Br [C2/m] | rVV10 | volume per atom 32.2 Å³ per atom [experiment: Br (Cmce): volume = 32.25 Å³/atom (80 K, diffraction)]